We ran MACE-MPA-0 (machine-learned potential) on Ni4CuY in Cmmm, orthorhombic and found that its average volume per atom is 13.9 Å^3/atom. We ran rev-vdW-DF2 on MoWTe4 in P-6m2, hexagonal ((0001) biaxial strain, ε = +0.5%) and found that its average volume per atom is 25.6 Å^3/atom. When CuNi2Co2 in R-3m, rhombohedral ((0001) biaxial strain, ε = +1.5%) is calculated with PET-OMat-S (machine-learned potential), the average volume per atom is 11.2 Å^3/atom. We ran rev-vdW-DF2 on MnPS3 (manganese thiophosphate) in C2/m, monoclinic (+0.75% uniaxial strain parallel to [010]) and found that its average volume per atom is 20.0 Å^3/atom. When CdZn5OTe5 in P3m1 is calculated with SevenNet-l3i5 (machine-learned potential), the average volume per atom is 27.8 Å^3/atom. We ran PET-OMat-S (machine-learned potential) on Fe2Mn in Fmmm, orthorhombic and found that its average volume per atom is 11.2 Å^3/atom. When AlBAs2 in I2_12_12_1, orthorhombic (-3% uniaxial strain parallel to [001]) is calculated with PBEsol, the average volume per atom is 17.6 Å^3/atom. We ran PBEsol on ZnMgSiO4 in Imma, orthorhombic (+1.2% uniaxial strain parallel to [001]) and found that its average volume per atom is 9.6 Å^3/atom. As measured, Zr2CS (P63/mmc) has a volume of 15.12 Å³/atom (diffraction). We ran PBEsol on zirconium sulfocarbide MAX phase in P6_3/mmc, hexagonal and found that its average volume per atom is 15.0 Å^3/atom. When Ga6S7 in P2_1/m, monoclinic (at p = 6 GPa) is calculated with PBEsol, the average volume per atom is 16.9 Å^3/atom. As measured, Li3TaO4 (C2/c) has a volume of 9.39 Å³/atom (diffraction). When Li3TaO4 (trilithium tantalate) in Pmn2_1, orthorhombic is calculated with r2SCAN, the average volume per atom is 11.2 Å^3/atom. When CdCl2-type manganese dichloride is calculated with rev-vdW-DF2 (remark: not the ground state), the average volume per atom is 22.4 Å^3/atom. When SrBaRu2O6 in Fm-3m (-4.5% biaxial strain in the (001) plane) is calculated with SevenNet-0 (machine-learned potential), the average volume per atom is 12.6 Å^3/atom. When Si8C7Ge in Pm, monoclinic ((100) biaxial strain, ε = +2%) is calculated with PBE, the average volume per atom is 11.9 Å^3/atom. We ran RPBE on SnSi4 in R-3m, rhombohedral and found that its average volume per atom is 24.0 Å^3/atom. Experimentally, unstrained Se (P3121) has a volume of 27.26 Å³/atom (diffraction). When gray selenium (Se) ((0001) biaxial strain, ε = +0.5%) is calculated with r2SCAN+rVV10, the average volume per atom is 27.0 Å^3/atom. In the lab, Mo (Im-3m) shows a volume of 15.59 Å³/atom (diffraction). We ran r2SCAN on bcc molybdenum and found that its average volume per atom is 15.7 Å^3/atom. When AlGaSb2 in C2/m, monoclinic ((001) biaxial strain, ε = +1%) is calculated with r2SCAN, the average volume per atom is 23.5 Å^3/atom. When Co7Fe in Cmm2, orthorhombic is calculated with EAM (force field), the average volume per atom is 11.2 Å^3/atom. We ran MACE-MPA-0 (machine-learned potential) on SnCuAg2 in P2_1/m, monoclinic ((010) biaxial strain, ε = -0.75%) and found that its average volume per atom is 17.7 Å^3/atom. When Sn9Si7 in Cm, monoclinic is calculated with PBEsol, the average volume per atom is 27.8 Å^3/atom. When Cd2SSe in P3m1, trigonal (-0.75% uniaxial strain parallel to [0001]) is calculated with PBE, the average volume per atom is 27.8 Å^3/atom. When Ni3Pd4Co3 in Cm, monoclinic is calculated with EAM (force field), the average volume per atom is 12.8 Å^3/atom. We ran PET-OMat-S (machine-learned potential) on TiZrSi4 in Amm2 and found that its average volume per atom is 15.6 Å^3/atom.